Co1 F4 In1 (P-43m, no. 215) | LAK | largest spin moment on one atom 2.638 μB
Nb3 W3 Zn4 (Amm2, no. 38), (010) plane strained biaxially by -1.2% | GGA-PBE | longest distance from Nb to its first shell of neighbours 3.002 Å | strain normal to the (010) plane 0.955 %
Al1 V3 (Pm-3n, no. 223) | GGA-PBEsol (remark: without LO-TO splitting) | highest zone-center phonon 363 cm-1
Ge1 O8 Si1 Zr2 (R3m, no. 160) | GGA-PBE | formation energy -2.7 eV/atom
Ga1 S1 (Fm-3m, no. 225) | r²SCAN (remark: doubtful: it includes the strain energy of another functional's geometry) | formation energy -0.5 eV/atom [observed: Ga1 S1 (P63/mmc): formation enthalpy = -46.4 kcal/mol (298 K, combustion calorimetry)]
InBAsSb (P3m1) | GGA-PBE | density 5.643 g/cm³ | mean distance to the nearest neighbour 2.305 Å | lattice constant a 4.003 Å | lattice constant c 6.834 Å | mean distance from the B site to its 4 nearest neighbours 2.343 Å
cubic PbTiO3 | GGA-PBE | shear modulus (Hill average) 91.90 GPa | Young's modulus (Hill average) 234.5 GPa | elastic constant C11 284.2 GPa | elastic constant C12 119.2 GPa | elastic constant C44 98.79 GPa [observed: C11 = 234 GPa (cubic paraelectric, 783 K), C44 = 62 GPa (cubic paraelectric, 783 K); PbTiO3 (P4mm): Young's modulus = 81 GPa (298 K)]
ordered Sc0.5Al0.5N (R-3m, no. 166), (10-10) plane strained biaxially by +2.4% | GGA-PBE | lattice constant a 3.039 Å | lattice constant c 30.50 Å | density 4.013 g/cm³ | mean distance to the nearest neighbour 2.118 Å | shortest distance from Al to its first shell of neighbours 2.061 Å | longest distance from Al to its first shell of neighbours 2.170 Å
VIr2TaO8 (Cmm2) | LAK (remark: doubtful: it includes the strain energy of another functional's geometry) | formation energy -2.0 eV/atom
Al2 Ta1 Ti1 (Amm2, no. 38) | GGA-PBEsol | formation energy -0.3 eV/atom
Ca2 Fe1 Pd2 Sb4 (I4/mmm, no. 139) | GGA-PBE | formation energy -0.6 eV/atom
In1 N2 Y1 (P4/mmm, no. 123) | GGA-PBEsol | shear modulus (Hill average) 107.9 GPa | Young's modulus (Hill average) 266.1 GPa | elastic constant C11 321.2 GPa | elastic constant C12 79.63 GPa | elastic constant C13 98.86 GPa | elastic constant C33 300.8 GPa
MgZnO2 (Pmc21) | rigid-ion Morse (force field) | energy relative to the Cm order -0.674 meV/atom
Mg1 S3 Zn2 (P3m1, no. 156) | r²SCAN | bulk modulus 72 GPa
MgZn3S4 (Cm) | HSEsol | computed band gap 3.5 eV [observed: Zn0.75Mg0.25S (alloy, P63mc): band gap = 3.95 eV (film, 300 K, optical transmission)]
ordered InSe0.75S0.25, sheet, in-plane strain: +0.8%, biaxial | SCAN | electron effective mass 0.21 m_e
cubic perovskite SrNbO3 (Pm-3m, no. 221), (001) plane strained biaxially by +1% | WC | volume 13 Å³/atom [observed: unstrained SrNbO3 (Pnma): volume = 13.07 Å³/atom (diffraction)]
Al1 Cu2 In1 O4 (P-3m1, no. 164) | GGA-PBE | shear modulus (Hill average) 46.96 GPa | Young's modulus (Hill average) 126.5 GPa | elastic constant C11 184.2 GPa | elastic constant C12 81.28 GPa | elastic constant C13 97.28 GPa
wurtzite HgTe | Stillinger-Weber (force field) | shear modulus (Hill average) 14.44 GPa | Young's modulus (Hill average) 38.89 GPa | elastic constant C11 62.67 GPa | elastic constant C12 33.64 GPa | elastic constant C13 30.60 GPa | elastic constant C33 65.70 GPa [observed: HgTe (F-43m): shear modulus = 14.7 GPa, Young's modulus = 39.4 GPa (290 K, Hill average from single-crystal stiffnesses)]
C1 Li4 O6 Zr1 (C2, no. 5) | r2SCAN+rVV10 | electron effective mass 1.47 m_e
Bi1 Br1 Sn1 (P3m1, no. 156) | rVV10 | bulk modulus 30 GPa
Mn1 Te1 (P63/mmc, no. 194), (11-20) plane strained biaxially by +1% | GGA-PBEsol | strain normal to the (11-20) plane -0.617 %
thiospinel FeCo2S4 | RPBE | Poisson's ratio (Hill average) 0.341 | longitudinal speed of sound in a polycrystal 6.390 km/s | transverse speed of sound in a polycrystal 3.139 km/s | elastic Debye temperature 428.2 K
As1 Ga1 In1 P1 (Cm, no. 8), (010) plane strained biaxially by -2% | GGA-PBEsol | volume 23 Å³/atom
InGaS2, sheet, +0.5% biaxial strain in its plane | GGA-PBEsol | electron effective mass 0.21 m_e
TiPBr, sheet, +3% uniaxial strain in its plane, at right angles to a shortest lattice vector, other dimensions held | PET-OMat-S (machine-learned potential) | energy relative to the unstrained cell 9.468 meV/atom | uniaxial stress, positive in tension 3.299 N/m
Fe2 La1 (Fd-3m, no. 227), spin-polarized, FM | GGA-PBEsol | density of states within about 0.2 eV of the Fermi level 1.104 states/eV per atom | spin polarisation near the Fermi level -44.57 % | largest spin moment on one atom 2.034 μB
As1 Cu3 S4 (Pmn21, no. 31), +1.5% equibiaxial strain in (001), other strain components zero | vdW-DF2 | computed band gap 0.0 eV [observed: unstrained As1 Cu3 S4 (Pmn21): band gap = 1.24 eV]
Pt1 S2, sheet | PET-OMAD-S (machine-learned potential) | lowest optical phonon at the zone centre (negative if imaginary) 299.9 cm⁻¹
Nb1 S2 Se2 W1 (P3m1, no. 156), +2.4% equibiaxial strain in (0001), other strain components zero | PBE+D3(BJ) | mean distance to the nearest neighbour 2.497 Å | shortest distance from W to its first shell of neighbours 2.445 Å | longest distance from W to its first shell of neighbours 2.563 Å
Te1 Zn1, (001) plane strained biaxially by -1% | PET-OMat-S (machine-learned potential) | volume 29 Å³/atom [observed: unstrained Te1 Zn1 (F-43m): volume = 28.22 Å³/atom (diffraction)]
ZnO (P42/mnm), -1% uniaxial strain along [001] | RPBE (remark: without LO-TO splitting) | highest zone-center phonon 562 cm-1 [observed: unstrained ZnO (P63mc): highest zone-centre phonon = 551.7 cm⁻¹ (single crystal, 10 K, inelastic neutron scattering)]